Calculated properties

compound & symmetry & case & lab value & functional & volume [Å³/atom] \\
\hline
chalcopyrite AgAlS2 & I-42d & - & volume = 20.80 Å³/atom (diffraction) & PET-MAD-S 1.6 (machine-learned potential) & 21.3 \\
Al1 Cu2 In1 O1 Se3 & P1, No. 1 & - & - & r2SCANh & 19.8 \\
Mg1 Pd1 Pt6 & Fm-3m, No. 225 & - & - & SG4 & 14.8 \\
MgMoAu2 & P4/mmm & - & - & PET-OMat-S (machine-learned potential) & 17.1 \\
Sb1 Y1 Zr1 & P4/nmm, No. 129 & - & - & PBEsol & 24.6 \\
Ga1 Ti5 & Cmmm, No. 65 & - & - & r²SCAN & 16.6 \\
O5 Ta2 & Cmmm, No. 65 & +3.6% biaxial strain in the (100) plane & unstrained O5 Ta2 (Pmmm): volume = 12.73 Å³/atom (diffraction) & r2SCAN+rVV10 & 14.4 \\
Hg1 Mg1 Se5 Zn3 & R3m, No. 160 & - & - & r²SCAN & 24.7 \\